First-principles data

formula & symmetry & system & theory & remark & result & measured \\
\hline
ZB indium(III) phosphide & - & (110) facet, 8.4 Å thick layer & PET-OMat-S (machine-learned potential) & - & surface energy 0.57 J/m² & surface energy 0.86 J/m² (single crystal, (110) face, indentation bend fracture) \\
Co1 Nb2 Ru3 Ti2 & #69 & - & PBEsol & - & density of states within about 0.4 eV of the Fermi level 0.760 states/eV per atom; spin polarisation near the Fermi level 13.47 %; largest spin moment on one atom 1.383 μB; energy of mixing from TiNbRu2 and TiNbCo2 in the P4/mmm structure -0.586 meV/atom & - \\
baddeleyite-type titania & #14 & (001) facet, 4.9 Å thick layer & SevenNet-0 (machine-learned potential) & doubtful: the cells may differ in a second way, such as a distortion that only some of them made, so their differences needn't come from the stated change & surface energy 0.47 J/m² & TiO2 (rutile, P42/mnm): mean surface energy 2.2 J/m² (surface enthalpy) \\
Ga4AlSb5 & Imm2 & - & MACE-MPA-0 (machine-learned potential) & - & energy of formation -0.16 eV per atom & - \\
As1 Ce1 Rh1 & #62 & (010) facet, 4.3 Å thick layer & LDA & - & ionization potential 4.16 eV & - \\
Ta2O5 (tantalum(V) oxide) & #59 & point defect Cl_O (site 3 of 3), 5% Cl doping & HSE06 & - & calculated widest gap near the Fermi level 3.390 eV; calculated gap between filled and empty levels 0.000 eV & undoped Ta2O5 (Amm2): band gap 4.0 eV (powder, diffuse reflectance) \\
C & Fd-3m & Si substituting for C, 1 in 32 & r²SCAN+D3(BJ) & doubtful: it includes the strain energy of another functional's geometry & substitution energy 3.70 eV & - \\
GeS & - & Te substituting for S in a sheet, 1 in 16 & PBEsol & - & lattice constant a 3.769 Å; lattice constant b 4.029 Å; height between the outermost atoms 2.887 Å; mean distance from the doped site to its 3 nearest neighbours 2.773 Å; change in area per atom 1.628 % & - \\
AlN & F-43m & (110) surface, 6.2 Å film & LDA & - & ionization potential 6.02 eV & AlN (P63mc): ionisation energy 9.5 eV (air-exposed epitaxial film, unchanged after sputter and anneal, synchrotron ARUPS) \\
Ta2C (tantalum hemicarbide) & - & (10-10) film, ≈11 Å thick, Ta → Mo substitution at the outermost Ta sites & rev-vdW-DF2 & - & work function 3.91 eV & - \\
Hf2 N3 Zr2 & #160 & (11-20) facet, 4.8 Å thick layer & PBE & - & density of states within about 0.2 eV of the Fermi level 0.720 states/eV per atom & - \\
CdI2-type magnesium iodide & - & - & r²SCAN+D3(BJ) & doubtful: it includes the strain energy of another functional's geometry & energy of formation -1.47 eV per atom & formation enthalpy -86 kcal/mol (298 K) \\